AgIn2Bi in P4/mmm by DFT (LDA) => density 9.692 g/cm³, mean distance to the nearest neighbour 3.033 Å, lattice constant a 3.298 Å, lattice constant c 8.607 Å, mean distance from the Bi site to its 10 nearest neighbours 3.373 Å
calcium dichloride, isolated sheet, biaxial strain ε∥ = -1.2% by revPBE+D3(BJ) => electron affinity 2.38 eV
In2GaP3 in I-4m2, on the lattice of In2GaAs3 by MACE-MPA-0 (machine-learned potential) => shear modulus (Hill average) 28.34 GPa, Young's modulus (Hill average) 68.73 GPa, elastic constant C11 80.71 GPa, elastic constant C12 11.26 GPa, elastic constant C13 26.61 GPa, elastic constant C33 68.59 GPa
rock-salt TaC in Fm-3m by DFT (r2SCAN) => volume 11.1 Å³ per atom [lab value: volume 11.04 Å³/atom (diffraction)]
Pt2Cu3Al5 in P4/mmm, -0.75% isotropic strain within the (001) plane by EAM (force field) (remark: doubtful: it relaxed to a cell whose proportions differ from the given one's by over 8%) => volume 14.9 Å³ per atom
Al4MgZnO8 in F-43m, under biaxial strain of +2% in the (111) plane, other dimensions fixed by HSE06@PBE => computed smallest direct gap 5.669 eV
HfLu in P-6m2 by DFT (PBEsol) => lowest optical phonon at the zone centre (negative if imaginary) 70.24 cm⁻¹
zircon (ZrSiO4), +1.5% [001] uniaxial strain, lateral dimensions fixed by WC => computed band gap 4.47 eV [lab value: unstrained ZrSiO4 (I41/amd): band gap 7.1 eV (estimate from synchrotron-excited luminescence spectra)]
TlInV2O8 in P-1 by PBE+U => volume 14.9 Å³ per atom
TiNbMo2 in Imm2, -0.75% isotropic strain within the (001) plane by SevenNet-0 (machine-learned potential) => energy relative to the unstrained cell 1.044 meV/atom, mean in-plane stress, positive in tension -1.345 GPa
SnMoS2Se2 in P3m1, +0.8% biaxial strain in the (0001) plane by WC => density of states within about 0.2 eV of the Fermi level 0.251 states/eV per atom
Ni3Ag3Sn2 in Pmm2 by DFT (PBEsol) => density of states within about 0.2 eV of the Fermi level 0.620 states/eV per atom